{"formula": "Cd1 Co2 Mg1 O4", "sg": "P3m1", "xc": "GGA-PBE", "remark": "not the ground state", "formation energy from the elements [eV per atom]": -1.2}
{"formula": "Cd1 Hg1 S2", "sg": "P3m1", "xc": "LDA", "lowest ω_opt(Γ) (< 0 if imaginary) [cm^-1]": 31.83}
{"formula": "Ta2O5 (tantalum(V) oxide)", "sg": "I4/mmm", "xc": "PET-OMAD-S (machine-learned potential)", "mean atomic volume [Å³/atom]": 19, "measured": "Ta2O5 (Pmmm): volume = 12.73 Å³/atom (diffraction)"}
{"formula": "As1 N2 V6", "sg": "P312", "case": "on the lattice of V6PN2", "xc": "PW91", "electronic DOS in a window of about ±0.2 eV centered on the Fermi energy [states/eV per atom]": 0.776}
{"formula": "Si3 Sn1", "sg": "P-4m2", "case": "-1.6% biaxial strain in the (001) plane", "xc": "GW (G0W0@PBE)", "calculated E_gap [eV]": 0.4}
{"formula": "Al2 S1 Se1", "sg": "P6_3mc", "xc": "PET-OMat-S+D3(BJ) (machine-learned potential)", "lowest ω_opt(Γ) (< 0 if imaginary) [cm^-1]": 24.48}
{"formula": "Pb1 S4 W1", "sg": "I4_1/a", "xc": "PET-OMAD-S (machine-learned potential)", "incompressibility [GPa]": 41}
{"formula": "Al1 In2 P3", "sg": "I-4m2", "xc": "HSE06@PBE", "calculated minimum direct band gap [eV]": 2.091}
{"formula": "Ag5 Cu1 Ga1 Sn1", "sg": "Pmm2", "xc": "GGA-PBE", "mean atomic volume [Å³/atom]": 18}
{"formula": "Zn4S3O", "sg": "Cm", "case": "-2.4% biaxial strain in the (010) plane", "xc": "HSE06@PBE", "calculated minimum direct band gap [eV]": 1.977}
{"formula": "CdI2-type hafnium diselenide", "case": "-1.5% biaxial strain in the (0001) plane", "xc": "MACE-MPA-0+D3(BJ) (machine-learned potential)", "mean atomic volume [Å³/atom]": 23}
{"formula": "In1 Na1 O1", "sg": "P4/mmm", "case": "+0.75% biaxial strain in the (001) plane", "xc": "GGA-PBE", "perpendicular strain ε⊥ along the (001) normal [%]": -0.127}
{"formula": "Co1 Pd1 Si2", "sg": "P2_1", "case": "+1% biaxial strain in the (001) plane", "xc": "GGA-PBE", "calculated E_gap [eV]": 0.0}
{"formula": "Mn1 O8 Sn1 Ta2", "sg": "C2/m", "xc": "PET-OMat-S (machine-learned potential)", "incompressibility [GPa]": 57}
{"formula": "Ge13 Sn3", "sg": "Cm", "xc": "GFN1-xTB (tight binding)", "mean atomic volume [Å³/atom]": 26}
{"formula": "Li6ZnO4", "sg": "P42/nmc", "case": "+1.5% biaxial strain in the (001) plane", "xc": "rigid-ion Morse (force field)", "remark": "without LO-TO splitting", "maximum zone-center phonon frequency (no LO-TO splitting) [cm^-1]": 718}
{"formula": "Ge1 Si8 Sn1", "sg": "R3m", "xc": "HSE", "calculated minimum direct band gap [eV]": 0.994}
{"formula": "Mo2 P4 Ta1 W1", "sg": "Pmm2", "case": "+1.6% biaxial strain in the (001) plane, other dimensions held", "xc": "r²SCAN", "electronic DOS in a window of about ±0.2 eV centered on the Fermi energy [states/eV per atom]": 0.371, "E_strain [meV/atom]": 13.12, "mean in-plane stress σ∥ (positive = tensile) [GPa]": 8.710}
{"formula": "Mo1 S8 W3", "sg": "P-6m2", "case": "+2.25% biaxial strain in the (0001) plane, other dimensions held", "xc": "GFN1-xTB (tight binding)", "hole effective mass (harmonic mean over directions) [m_0]": 0.666, "E_strain [meV/atom]": 12.11, "mean in-plane stress σ∥ (positive = tensile) [GPa]": 4.790}
{"formula": "GeSe (germanium monoselenide)", "case": "2D sheet", "xc": "LDA", "calculated minimum direct band gap [eV]": 0.863}
{"formula": "Mo3 Nb1 S4 Se4", "sg": "P3m1", "xc": "MACE-MPA-0 (machine-learned potential)", "remark": "doubtful: it includes the strain energy of another functional's geometry", "formation energy from the elements [eV per atom]": -0.8}
{"formula": "LuInAl2O6", "sg": "Cm", "xc": "GGA-PBEsol", "crystallographic density Dx [g/cm3]": 6.093, "avg. NN distance rNN [Å]": 1.845, "length of lattice vector a [Å]": 12.86, "lattice constant b [Å]": 3.200, "unit cell dimension c [Å]": 5.933, "angle between the a and c axes of the conventional cell [deg]": 100.9}
{"formula": "alpha-quartz SiO2", "sg": "P3121", "xc": "GGA-PBEsol", "lowest ω_opt(Γ) (< 0 if imaginary) [cm^-1]": 121.8}
{"formula": "O8 Si1 Sn3", "sg": "P2", "xc": "GGA-PBEsol", "calculated E_gap [eV]": 1.6}
{"formula": "α-silicon nitride", "case": "-1% biaxial strain in the (0001) plane", "xc": "GFN1-xTB (tight binding)", "electron effective mass m* [m_0]": 0.94, "measured": "Si3N4 (amorphous): electron mass = 0.5 m_e (film, approximate value)"}
{"formula": "Ag2 Ca1 O4 Si1", "sg": "I-42m", "xc": "GGA-PBEsol", "formation energy from the elements [eV per atom]": -1.8}
{"formula": "Nb1 S8 W3", "sg": "Pmm2", "case": "-1% biaxial strain in the (010) plane", "xc": "PBE+D3(BJ)", "E_strain [meV/atom]": 3.348, "mean in-plane stress σ∥ (positive = tensile) [GPa]": -2.986}
{"formula": "WSe3 (tungsten triselenide)", "sg": "P-42_1m", "xc": "GGA-PBE", "electron effective mass m* [m_0]": 2.56}
{"formula": "CaCu5-type LaCo5", "case": "+2% biaxial strain in the (0001) plane", "xc": "GGA-PBEsol", "electronic DOS in a window of about ±0.2 eV centered on the Fermi energy [states/eV per atom]": 1.678, "spin polarisation in the vicinity of the Fermi level [%]": -80.82, "largest on-site spin moment [Bohr magnetons]": 1.630, "measured": "unstrained LaCo5 (P6/mmm): ordered moment = 1.6 μB (for Co, 293 K, time-of-flight neutron powder diffraction)"}
{"formula": "S1 Te1 Ti1", "case": "2D sheet", "xc": "r²SCAN+SOC", "remark": "doubtful", "vacuum work function [eV]": 5.0}
{"formula": "SD-Li2PNO2", "case": "+2% biaxial strain in the (010) plane", "xc": "GGA-PBEsol", "remark": "doubtful", "hole effective mass (harmonic mean over directions) [m_0]": 5.469}
{"formula": "H1 I1 Li6 S2", "sg": "C2", "case": "-1.5% biaxial strain in the (001) plane", "xc": "GGA-PBEsol", "longest H bond length in the first coordination shell [Å]": 1.838, "perpendicular strain ε⊥ along the (001) normal [%]": 1.571}